First-principles data

- SrCu3O4 (P4/mmm), neutral Cu-on-Sr antisite, 32-atom cell, from the pure elements: PBEsol (remark: doubtful) formation enthalpy 6.04 eV
- MgPtPdAg (Pmmm), neutral Pd-on-Mg antisite, 32-atom cell: r2SCAN mean radial displacement of the defect's first coordination shell (positive outward) -0.003 Å, maximum host-atom displacement 0.026 Å
- IrScTi (P31m), W incorporated on the Ti sublattice (WTi), sublattice concentration 1/9: r2SCAN lattice parameter along the a axis 6.521 Å, unit-cell edge length c 4.389 Å, average of the 2 shortest interatomic distances from the doping site 2.503 Å, relative change in volume per atom -0.152 %
- Pd4Pt4Sn (I4/mmm): PBEsol average volume per atom 15.2 Å³/atom
- FeIn$_{3}$Ir$_{4}$O$_{14}$ (R-3m): PBEsol B$_{0}$ 190 GPa
- Pt$_{2}$SnSr$_{2}$ (C2/c): SevenNet-l3i5 (machine-learned potential) ΔH$_{f}$ -0.89 eV/atom
- VNi3 (Pmmn): HSE12 N(E) within ~0.2 eV of E$_{F}$ 0.400 states/eV per atom
- BiHSrZn (P3m1), (11-20) face, slab thickness = 13.5 Å: BEEF-vdW (remark: doubtful: it includes the strain energy of another functional's geometry) specific surface energy 0.45 J/m^2
- Hf$_{3}$In$_{2}$Pt$_{18}$Ti (I4mm): PET-OMAD-S (machine-learned potential) average volume per atom 15.7 Å³/atom
- thortveitite-type lutetium disilicate, Cr incorporated on the Si sublattice (CrSi), sublattice concentration 1/6: DD-RSH-CAM computed widest band gap in the vicinity of the Fermi level 7.483 eV, computed energy separation between the highest filled and lowest empty states 7.483 eV, total spin magnetic moment of the cell 2 μB, largest single-site spin moment (m$_{max}$) 1.747 μB; vs observed: undoped Lu2Si2O7 (C2/m): optical gap = 7.15 eV (10 K, exciton peak in synchrotron VUV luminescence excitation)
- CaYSeS (R3m), (11-20) surface, 9.9 Å film: PBEsol N(E) within ~0.2 eV of E$_{F}$ 0.459 states/eV per atom
- Cu$_{8}$Ge (I4/mmm), (100) face, slab thickness = 11.4 Å: HSE06 (remark: doubtful) N(E) within ~0.2 eV of E$_{F}$ 0.226 states/eV per atom